Simulation summary

r2SCAN+U run on V2Mg3O8 (Cmce, orthorhombic) finished: average volume per atom = 11 Å³/atom
r2SCAN+rVV10 run on Ge3TeSe2 (P3m1, trigonal) finished: average volume per atom = 24 Å³/atom
DFT (LDA) run on orthopyroxene MgGeO3 finished: average volume per atom = 11 Å³/atom; vs experiment: MgGeO3 (C2/c): volume = 10.88 Å³/atom (293 K, diffraction)
rev-vdW-DF2 run on Nb3S2 (I4/mmm) finished: average volume per atom = 17 Å³/atom
r2SCAN+rVV10 run on Ba3V2O8 (R-3m) finished: average volume per atom = 16 Å³/atom; vs experiment: volume = 15.88 Å³/atom (diffraction)
r2SCAN+rVV10 run on LaSrTe2 (R-3m, rhombohedral) finished: average volume per atom = 35 Å³/atom
DFT-r2SCAN run on In2Hf6N (P-3m1, trigonal) finished: average volume per atom = 19 Å³/atom
DFT-r2SCAN run on Al3Ca2Ge (Cm, monoclinic) finished: average volume per atom = 22 Å³/atom
DFT-r2SCAN run on Hf2ScSb (P4_2/mmc, tetragonal) finished: average volume per atom = 22 Å³/atom
r2SCAN+U+rVV10 run on Mn2Li2Si2O7 (Ama2, orthorhombic) finished: average volume per atom = 11 Å³/atom
DFT-HSE06 run on TaMo2O6 (P42/mnm) finished: average volume per atom = 12 Å³/atom
DFT-r2SCAN run on Y3Si6N11 (P4bm, tetragonal) finished: average volume per atom = 12 Å³/atom